Simulation summary

When hexagonal HfCo6P4 [P-6m2] is calculated with r2SCAN meta-GGA, the compression modulus is 227 GPa.
When C14 TiZn2 is calculated with r2SCAN meta-GGA, the occupation n_3d per Ti atom is 3.1, the centre of gravity of the occupied Ti 3d states with respect to the Fermi energy is -1.33 eV, the occupation n_3d per Zn atom is 9.9 and the centre of gravity of the occupied Zn 3d states with respect to the Fermi energy is -7.56 eV.
When RbCu3Se2 [P-3m1] is calculated with r2SCAN+rVV10, the E_form is -0.47 eV/atom.
We ran r2SCAN+rVV10 on triclinic C18H20B2F6MnN12Sb [P-1] and found that its electron DOS mass m_de is 4.0 mₑ, its conduction band effective density of states N_c at 300 K is 2e+20 cm^-3, its energy offset of the next same-spin conduction band is 0.01 eV, its ΔE from CBM to opposite-spin CBM is 1.45 eV, its DOS effective mass m*_DOS (holes) is 16 mₑ and its valence-band effective DOS at 300 K is 1.6e+21 cm^-3.
We ran HSE06 hybrid DFT on monoclinic Na2U2VS6 [C2/m] and found that its calculated min. direct gap is 1.91 eV.
We ran r2SCAN meta-GGA on La3Si2O [C2/c] and found that its E_form is -1.50 eV/atom.
We ran HSE06 hybrid DFT on MgSnN2 [I-42d] and found that its calculated min. direct gap is 2.18 eV, its calculated band gap with SOC is 2.17 eV and its calculated min. direct gap (incl. SOC) is 2.17 eV. As measured, MgSnN2 (alloy, Fm-3m) has a band gap of 2.3 eV.
When monoclinic KLiWO4 [Cc] is calculated with r2SCAN meta-GGA, the closest W–O contact distance is 1.78 angstrom, the closest Li–O contact distance is 1.90 angstrom and the closest K–O contact distance is 2.74 angstrom.